DFT results

We ran PET-OMat-S (machine-learned potential) on Si5C3 [P-43m] (-3% biaxial strain in the (001) plane) (remark: without LO-TO splitting) and found that its top zone-centre optical mode is 716 cm-1.
We ran DFT-PBE on C1 Hf1 N1 Ti1 [P4/mmm] (remark: without LO-TO splitting) and found that its top zone-centre optical mode is 592 cm-1.
When cuprite (Cu2O) (uniaxial [111] strain of -3%) is calculated with DFT-PBE (remark: without LO-TO splitting), the top zone-centre optical mode is 617 cm-1. When unstrained Cu2O (cuprite, Pn-3m) is measured, the highest zone-centre phonon is 605 cm⁻¹ (single crystal, infrared reflectance with Kramers-Kronig transformation).
We ran PET-OMat-S (machine-learned potential) on Cd1 S3 Sn4 Te2 [R3m] (remark: without LO-TO splitting) and found that its top zone-centre optical mode is 211 cm-1.
When ordered In0.5Al0.5Sb0.5As0.5 [Pmm2] is calculated with DFT-PBEsol (remark: without LO-TO splitting), the top zone-centre optical mode is 323 cm-1.
We ran DFT (r2SCAN) on a sheet of Ga1 Te1 (strained +3% along both in-plane axes) (remark: without LO-TO splitting) and found that its top zone-centre optical mode is 281 cm-1.
We ran DFT-PBE on wurtzite AlN [P6_3mc] (+1.5% equibiaxial strain in (0001), other strain components zero) (remark: without LO-TO splitting) and found that its top zone-centre optical mode is 689 cm-1. In the lab, AlN (F-43m) shows a highest zone-centre phonon of 646 cm⁻¹ (film, infrared spectroscopic ellipsometry).
We ran PET-MAD-S 1.6 (machine-learned potential) on Mo5 Ta3 [Pmmm] (remark: without LO-TO splitting) and found that its top zone-centre optical mode is 220 cm-1.
We ran DFT-PBE on rock-salt KF ((111) in-plane biaxial strain of +1.2%) (remark: without LO-TO splitting) and found that its top zone-centre optical mode is 161 cm-1. Experimentally, unstrained KF (Fm-3m) has a highest zone-centre phonon of 185.8 cm⁻¹.
We ran DFT (r2SCAN) on Ge2 N4 Si1 [Cc] (uniaxial [010] strain of -1%) (remark: without LO-TO splitting) and found that its top zone-centre optical mode is 912 cm-1.
We ran LCBOP (force field) on a sheet of C (in-plane uniaxial ε = +4%, ⊥ shortest lattice translation) (remark: without LO-TO splitting) and found that its top zone-centre optical mode is 1494 cm-1.
We ran DFT-PBEsol on rock-salt YN [Fm-3m] (remark: without LO-TO splitting) and found that its top zone-centre optical mode is 185 cm-1.
We ran PET-OMat-S (machine-learned potential) on PbSi2C2Sn [P3m1] (remark: without LO-TO splitting) and found that its top zone-centre optical mode is 834 cm-1.
We ran MACE-MPA-0 (machine-learned potential) on Fe1 Se1 Te1 [Pmn2_1] (remark: without LO-TO splitting) and found that its top zone-centre optical mode is 242 cm-1.
When As1 Ge1 Pd1 [F-43m] is calculated with DFT (r2SCAN) (remark: without LO-TO splitting), the top zone-centre optical mode is 161 cm-1.
When ordered In0.5Ga0.5S0.5Se0.5 [R3m] is calculated with MACE-MPA-0+D3(BJ) (machine-learned potential) (remark: without LO-TO splitting), the top zone-centre optical mode is 298 cm-1.
We ran PET-MAD-S 1.6 (machine-learned potential) on N6 Sc5 Y1 [P2/m] (remark: without LO-TO splitting) and found that its top zone-centre optical mode is 659 cm-1.
When Ga1 La2 O6 Y1 [R-3] is calculated with MACE-MPA-0 (machine-learned potential) (remark: without LO-TO splitting), the top zone-centre optical mode is 623 cm-1.
When B20 RuGe [P213] is calculated with MACE-MPA-0+D3(BJ) (machine-learned potential) (remark: without LO-TO splitting), the top zone-centre optical mode is 291 cm-1.
When As1 Ga3 Sb2 [Imm2] is calculated with PET-MAD-S 1.6 (machine-learned potential) (remark: without LO-TO splitting), the top zone-centre optical mode is 251 cm-1.
We ran DFT-PBE on Co3HgC [Pm-3m] (remark: without LO-TO splitting) and found that its top zone-centre optical mode is 484 cm-1.
When 2H-CuGaO2 is calculated with DFT-PBEsol (remark: without LO-TO splitting), the top zone-centre optical mode is 749 cm-1. Experimentally, CuGaO2 (rhombohedral delafossite, R-3m) has a highest zone-centre phonon of 729 cm⁻¹ (Raman spectroscopy).
We ran optB88-vdW on ordered Hf0.5Zr0.5S1.5Se0.5 [P3m1] (remark: without LO-TO splitting) and found that its top zone-centre optical mode is 325 cm-1.
We ran PET-OMat-S (machine-learned potential) on C8 Si7 Zr1 [P3m1] (remark: without LO-TO splitting) and found that its top zone-centre optical mode is 893 cm-1.
When HfZrO4 [P-4m2] (-1.5% biaxial strain in the (001) plane) is calculated with PET-OMat-S (machine-learned potential) (remark: without LO-TO splitting), the top zone-centre optical mode is 671 cm-1.
When Al1 Zn1 [Pmma] is calculated with DFT-PBE (remark: without LO-TO splitting), the top zone-centre optical mode is 260 cm-1.
When Cu3SbTe4 [Pm-3m] is calculated with PET-OMat-S (machine-learned potential) (remark: without LO-TO splitting), the top zone-centre optical mode is 204 cm-1.
We ran DFT-PBEsol on a sheet of Ge2PBr (-1% biaxial strain in its plane) (remark: without LO-TO splitting) and found that its top zone-centre optical mode is 375 cm-1.
When Fe1 O3 Y1 [R-3c] is calculated with MACE-MPA-0 (machine-learned potential) (remark: without LO-TO splitting), the top zone-centre optical mode is 582 cm-1.
We ran DFT-PBE on ZrCoBi [F-43m] (-1.5% uniaxial strain along [001]) (remark: without LO-TO splitting) and found that its top zone-centre optical mode is 219 cm-1.
We ran DFT-PBE on Cu1 Pt3 [Pmmm] (under 5 GPa) (remark: without LO-TO splitting) and found that its top zone-centre optical mode is 202 cm-1.
We ran DFT-PBE on ordered In0.5Ga0.5Sb [Pmc2_1] (remark: without LO-TO splitting) and found that its top zone-centre optical mode is 200 cm-1.